{"formula": "cubic Sc-Zr-Rh compound ScZrRh2", "sg": "Fm-3m, #225", "xc": "PET-OMat-S (machine-learned potential)", "cell volume per atom [Å^3/atom]": 17.4}
{"formula": "rhombohedral Mg-Cu compound MgCu5", "sg": "R32, #155", "xc": "EAM (force field)", "cell volume per atom [Å^3/atom]": 13.9}
{"formula": "rhombohedral K4ZnAsP", "sg": "R3m, #160", "xc": "MACE-MPA-0 (machine-learned potential)", "cell volume per atom [Å^3/atom]": 35.7}
{"formula": "cubic palladium thallium fluoride (PdTl2F6)", "sg": "Fm-3m, #225", "xc": "SevenNet-0 (machine-learned potential)", "cell volume per atom [Å^3/atom]": 17.4}
{"formula": "Li2O", "sg": "Fm-3m", "measured": "volume 8.22 Å³/atom (diffraction)", "xc": "DFT (r2SCAN)", "cell volume per atom [Å^3/atom]": 8.0}
{"formula": "cubic Sr-Pb compound SrPb3", "sg": "Pm-3m, #221", "measured": "SrPb3 (P4/mmm): volume 30.84 Å³/atom (diffraction)", "xc": "OFR2", "cell volume per atom [Å^3/atom]": 30.3}
{"formula": "triclinic Al6B2N2As5P", "sg": "P1, #1", "xc": "PET-OMat-S (machine-learned potential)", "cell volume per atom [Å^3/atom]": 17.3}
{"formula": "Ta5W3", "sg": "R32", "xc": "EAM (force field)", "cell volume per atom [Å^3/atom]": 17.4}
{"formula": "Zn2HfO4", "sg": "Pbam", "xc": "DFT (PBEsol)", "cell volume per atom [Å^3/atom]": 11.6}
{"formula": "orthorhombic Sc-Zn-In compound ScZnIn2", "sg": "Cmcm, #63", "xc": "DFT (r2SCAN)", "cell volume per atom [Å^3/atom]": 20.4}
{"formula": "tetragonal Pd-Mg-Al compound Pd2MgAl", "sg": "P4/mmm, #123", "xc": "LAK", "cell volume per atom [Å^3/atom]": 15.5}
{"formula": "Mg3SSe2", "sg": "Immm", "xc": "DFT (r2SCAN)", "cell volume per atom [Å^3/atom]": 19.5}
{"formula": "monoclinic Cr-Pd-Pt compound Cr2Pd3Pt5", "sg": "Pm, #6", "xc": "DFT (PBEsol)", "remark": "not the ground state", "cell volume per atom [Å^3/atom]": 14.4}
{"formula": "rhombohedral yttrium scandium oxide (YScO2)", "sg": "R-3m, #166", "xc": "DFT (PBEsol)", "cell volume per atom [Å^3/atom]": 16.3}
{"formula": "tetragonal Rb2TiBrCl5", "sg": "I4mm, #107", "xc": "hybrid DFT (HSE06)", "cell volume per atom [Å^3/atom]": 30.0}
{"formula": "triclinic In2Sb2Se3Te3", "sg": "P1, #1", "xc": "rVV10", "cell volume per atom [Å^3/atom]": 30.3}
{"formula": "kermesite (Sb2OS2)", "measured": "volume 22.01 Å³/atom (diffraction)", "xc": "rev-vdW-DF2", "cell volume per atom [Å^3/atom]": 21.8}
{"formula": "orthorhombic Cr-Co compound CrCo2", "sg": "Cmcm, #63", "xc": "MEAM (force field)", "cell volume per atom [Å^3/atom]": 11.2}
{"formula": "La6Pt4NiAuIn6", "sg": "P-62m", "xc": "DFT (PBEsol)", "cell volume per atom [Å^3/atom]": 23.1}
{"formula": "cubic lanthanum rhodium silicide (LaRhSi)", "sg": "P213, #198", "xc": "DFT (PBEsol)", "cell volume per atom [Å^3/atom]": 21.2}
{"formula": "Ca2AgSbS4", "sg": "P2/m", "xc": "PET-OMAD-S (machine-learned potential)", "cell volume per atom [Å^3/atom]": 21.5}
{"formula": "monoclinic cesium rubidium lanthanum fluoride (CsRb2LaF6)", "sg": "C2/m, #12", "xc": "DFT (PBEsol)", "cell volume per atom [Å^3/atom]": 23.9}
{"formula": "hexagonal LaB7C", "sg": "P-6m2, #187", "xc": "DFT (r2SCAN)", "cell volume per atom [Å^3/atom]": 14.7}
{"formula": "orthorhombic palladium selenide (Pd3Se)", "sg": "Cmcm, #63", "xc": "DFT (PBEsol)", "cell volume per atom [Å^3/atom]": 15.9}
{"formula": "tetragonal TaWNb2Si4P4", "sg": "I4mm, #107", "xc": "DFT (r2SCAN)", "cell volume per atom [Å^3/atom]": 14.9}
{"formula": "trigonal titanium platinum silicide (TiPt3Si6)", "sg": "P3m1, #156", "xc": "MACE-MPA-0 (machine-learned potential)", "cell volume per atom [Å^3/atom]": 16.3}
{"formula": "trigonal Li-Ni-Cu compound LiNi2Cu9", "sg": "P-3m1, #164", "xc": "SevenNet-l3i5 (machine-learned potential)", "cell volume per atom [Å^3/atom]": 11.6}
{"formula": "BeZnSi2As4", "sg": "I-4", "xc": "GAM", "cell volume per atom [Å^3/atom]": 21.1}
{"formula": "monoclinic In2Ga2S3Se", "sg": "Cm, #8", "xc": "r2SCAN+D3(BJ)", "cell volume per atom [Å^3/atom]": 24.7}
{"formula": "monoclinic Y-Au compound YAu", "sg": "P21/m, #11", "measured": "YAu (Pm-3m): volume 22.54 Å³/atom (diffraction)", "xc": "DFT (r2SCAN)", "cell volume per atom [Å^3/atom]": 23.8}
{"formula": "orthorhombic Ta-Nb-Ru compound Ta3NbRu6", "sg": "Amm2, #38", "xc": "DFT (r2SCAN)", "cell volume per atom [Å^3/atom]": 15.7}
{"formula": "orthorhombic Fe-Co-Pt compound FeCoPt", "sg": "Cmcm, #63", "xc": "DFT (PBEsol)", "cell volume per atom [Å^3/atom]": 12.5}